Simulation summary

DFT (r2SCAN) gives 2H-CuScO2 in P63/mmc, #194 a r2SCAN-calculated ε_inf of 5.50.
DFT (r2SCAN) gives Zn2PBr in Pna21 a r2SCAN-calculated ε_inf of 5.73.
DFT (r2SCAN) gives KSbH2 in C2, #5 a r2SCAN-calculated ε_inf of 3.85.
DFT (r2SCAN) predicts that Li7BiO6 in R3, #146 has a r2SCAN-calculated ε_inf of 3.36.
DFT (r2SCAN) predicts that LiCuSb2S4 in P21/m has a r2SCAN-calculated ε_inf of 9.60.
In experiments on BiB3O6 (C2), the electronic permittivity is 2.9 (monoclinic, single crystal, along b, 300 K, polarized IR reflectivity). DFT (r2SCAN) predicts that alpha-BiB3O6 in C2, #5 has a r2SCAN-calculated ε_inf of 3.31.
DFT (r2SCAN) gives Cs2MgH4 in C2/m, #12 a r2SCAN-calculated ε_inf of 2.89.
DFT (r2SCAN) predicts that AgGaGeSe4 in I-4, #82 has a r2SCAN-calculated ε_inf of 7.10.
DFT (r2SCAN) gives GeBrF in P21/c, #14 a r2SCAN-calculated ε_inf of 3.98.
DFT (r2SCAN) gives ZnInGaSe4 in I-4 a r2SCAN-calculated ε_inf of 6.84.
DFT (r2SCAN) gives Zn2B2O5 in P-1, #2 a r2SCAN-calculated ε_inf of 3.24.
DFT (r2SCAN) predicts that NaBeP in P63/mmc has a r2SCAN-calculated ε_inf of 6.55.
DFT (r2SCAN) predicts that Cs2Ba2SnTe in P21/m, #11 has a r2SCAN-calculated ε_inf of 8.22.
DFT (r2SCAN) predicts that Ba2HfPoO6 in R-3 has a r2SCAN-calculated ε_inf of 4.95.
DFT (r2SCAN) predicts that Rb2CuTaS4 in Fddd, #70 has a r2SCAN-calculated ε_inf of 4.02.
DFT (r2SCAN) gives CaMgMo2O8 in P-3m1, #164 a r2SCAN-calculated ε_inf of 3.07.
DFT (r2SCAN) predicts that SrBeSbH in P3m1, #156 has a r2SCAN-calculated ε_inf of 8.58.
DFT (r2SCAN) gives Li2PbS2 in P-3m1, #164 a r2SCAN-calculated ε_inf of 6.27.
DFT (r2SCAN) predicts that Pb2BrCl3 in R3m has a r2SCAN-calculated ε_inf of 4.49.
DFT (r2SCAN) gives Rb2CdCr2O8·2H2O in P-1, #2 a r2SCAN-calculated ε_inf of 2.94.
DFT (r2SCAN) gives CdZn(SCN)4 in P-1 a r2SCAN-calculated ε_inf of 3.46.
DFT (r2SCAN) predicts that KSnP in P63mc, #186 has a r2SCAN-calculated ε_inf of 7.84.
DFT (r2SCAN) gives rhombohedral CsPbF3 a r2SCAN-calculated ε_inf of 2.79.
DFT (r2SCAN) predicts that ordered Cd0.5Zn0.5GeO3 in R3, #146 has a r2SCAN-calculated ε_inf of 4.09.
DFT (r2SCAN) predicts that CsRbMoSe4 in Pnma, #62 has a r2SCAN-calculated ε_inf of 5.09.
DFT (r2SCAN) gives dolomite (CaMg(CO3)2) a r2SCAN-calculated ε_inf of 2.66.
DFT (r2SCAN) gives BaNb2O6 in R3m a r2SCAN-calculated ε_inf of 4.78.
DFT (r2SCAN) predicts that ordered Sr0.5Ca0.5TeO3 in P-1, #2 has a r2SCAN-calculated ε_inf of 3.92.
DFT (r2SCAN) predicts that Cd3Se2Br2 in P-4m2, #115 has a r2SCAN-calculated ε_inf of 4.76.
DFT (r2SCAN) gives PbCl2-type BaBrCl a r2SCAN-calculated ε_inf of 3.28.
DFT (r2SCAN) predicts that BiBr3 in C2/m has a r2SCAN-calculated ε_inf of 4.56.
DFT (r2SCAN) predicts that RbAg3Te2 in C2/m has a r2SCAN-calculated ε_inf of 7.95.